- AlB7P8 (P-6m2): GFN1-xTB (tight binding) V/N 17.2 Å^3/atom
- IrCu2 (I4/mmm), -1.5% biaxial strain in the (110) plane: DFT-LDA D(E) averaged from about 0.2 eV below to about 0.2 eV above EF 0.867 states/eV per atom, Fermi-surface average of vF 3.891 10⁵ m/s, strain energy per atom 5.283 meV per atom, mean in-plane stress σ∥ (positive = tensile) -5.093 GPa
- WSTe, 2D slab: rev-vdW-DF2 mean 2D Young's modulus 116.1 N/m
- zinc-blende ScN, pressurized to 4.5 GPa: DFT (PBE) low-frequency dielectric constant 13.0; vs expt.: ScN (Fm-3m): static permittivity = 29.5 (film, spectroscopic ellipsometry)
- lanthanum scandium titanium oxide (La₂ScTiO₆) (P4/mmm), pressurized to 4 GPa: DFT (PBE) D(E) averaged from about 0.2 eV below to about 0.2 eV above EF 0.412 states/eV per atom, spin polarization around the Fermi energy 16.80 %
- HfGe₂SiO₈ (Cmmm): DFT (PBE) effective mass of electrons 0.34 m₀
- ordered Sc₀.₇₅Al₀.₂₅N (R3̄m), under uniaxial strain of -1.5% in the [112̄0] direction, other dimensions fixed: PET-OMat-S (machine-learned potential) strain energy per atom 3.145 meV per atom, uniaxial stress (tension positive) -6.338 GPa
- wurtzite AlSb: AM05 V/N 29.7 Å^3/atom; vs expt.: AlSb (F-43m): volume = 28.86 Å³/atom (diffraction)
- cubic V₃Si, (111) biaxial strain, ε = -2%: DFT (PBE) a-axis length 4.683 angstrom, ρ_calc 5.856 g/cm3, mean nearest-neighbor separation 2.410 angstrom, minimum first-shell distance around V 2.343 angstrom, longest V bond length in the first coordination shell 2.955 angstrom, lattice strain perpendicular to the (111) planes 2.126 %; vs expt.: unstrained V3Si (A15, Pm-3n): density = 5.67 g/cm³ (fast-neutron irradiated, hydrostatic weighing); unstrained V3Si (Pm-3n): a = 4.712 Å
- ordered Mo₀.₅W₀.₅Sb (P3̄m1), in the CrWSb₂ lattice: DFT (PBEsol) net magnetic moment μ 0.05 μB per atom
- VZrS₂Se₂ (P3̄m1), (0001) biaxial strain, ε = -1.5%: PBE+D3(BJ) calculated bandgap energy 0.00 eV
- Zr₂Al intermetallic (I4/mcm): DFT-LDA D(E) averaged from about 0.2 eV below to about 0.2 eV above EF 1.091 states/eV per atom
- TiGeSi (Fdd2), pressurized to 4.5 GPa: DFT-LDA D(E) averaged from about 0.2 eV below to about 0.2 eV above EF 0.363 states/eV per atom
- zirconium vanadium sulfide (ZrVS₄), 2D slab: DFT (PBEsol) net magnetic moment μ 0.17 μB per atom
- calcium indium telluride (CaIn₂Te₄) (I4̄): SevenNet-l3i5+D3(BJ) (machine-learned potential) (remark: without LO-TO splitting) highest-frequency Γ mode without LO–TO splitting 174 cm^-1
- Al₄C₂Ge (R3m), pressurized to 12 GPa: DFT-LDA V/N 12.6 Å^3/atom